First-principles data

1. Mg5Ga3Sn (Amm2): DFT-r2SCAN ΔE_f -0.1 eV/atom
2. CrB-type YGe: DFT-r2SCAN ΔE_f -1.0 eV/atom
3. platinum cobalt oxide (CoPtO₂) (R3̄m): r²SCAN+rVV10 ΔE_f -1.1 eV/atom
4. zinc-blende BeS (F-43m): DFT-r2SCAN ΔE_f -1.2 eV/atom; vs expt.: formation enthalpy -234 kJ/mol (298 K)
5. PbBr2 (Fm-3m): optB86b-vdW ΔE_f -0.9 eV/atom; vs expt.: PbBr2 (Pnma): formation enthalpy -277.4 kJ/mol (298 K)
6. rock-salt SnTe (Fm-3m), no spin: DFT-r2SCAN ΔE_f -0.3 eV/atom; vs expt.: SnTe (Fm-3m): formation enthalpy -60.67 kJ/mol (298 K, mass spectrometry of the vapour)
7. Li₃AsI (P6₃/mmc): r²SCAN+rVV10 ΔE_f -0.7 eV/atom
8. BaHf2SnO6 (Cm): r²SCAN+rVV10 ΔE_f -3.2 eV/atom
9. AlICl₄ (C2/c): r²SCAN+D4 ΔE_f -1.2 eV/atom
10. GaIn₃Pd₄ (Im3̄m): DFT-PBEsol ΔE_f -0.5 eV/atom
11. HgHf₃N (Cmcm): r²SCAN+rVV10 ΔE_f -1.0 eV/atom
12. PdNaKTe₂ (Cmc2₁), no spin: DFT-r2SCAN ΔE_f -0.8 eV/atom
13. AlAcGe₂ (P3̄m1): DFT-r2SCAN ΔE_f -0.6 eV/atom
14. LaPbBaF₇ (Cm): DFT-r2SCAN ΔE_f -3.8 eV/atom
15. Y₃CaSi (Pm3̄m): DFT-PBE ΔE_f -0.1 eV/atom
16. IrTe₃ (P3̄1m): rev-vdW-DF2 ΔE_f -0.2 eV/atom